First-principles data

Calculations on C₈H₈Cu₂N₈ (space group P2₁/c, No. 14) with r²SCAN+rVV10 yield a volume of 10.8 Å³ per atom. Experiment gives it a volume of 11.31 Å³/atom (203 K, diffraction). Calculations on Pt₂Au₁₃ (space group P1̄, No. 2) with r2SCAN yield a volume of 17.2 Å³ per atom. With r²SCAN+U+rVV10, we obtain for Na₅FeCl₈ (space group Cmmm, No. 65) a volume of 23.8 Å³ per atom. Calculations on Ca₂Pd₉Bi (space group P4/mmm, No. 123) with r2SCAN yield a volume of 17.1 Å³ per atom. Calculations on Hf₃TiTe₈ (space group R3̄m, No. 166) with r²SCAN+rVV10 yield a volume of 30.9 Å³ per atom. Calculations on Tl₃Tm₂BiSe₆ (space group C2/m, No. 12) with r²SCAN+rVV10 yield a volume of 28.3 Å³ per atom. With r2SCAN, we obtain for CaPdSn₆ (space group Amm2, No. 38) a volume of 25.8 Å³ per atom. Calculations on Sc₂ZrGa₂ (space group P4/mbm, No. 127) with r2SCAN yield a volume of 20.2 Å³ per atom.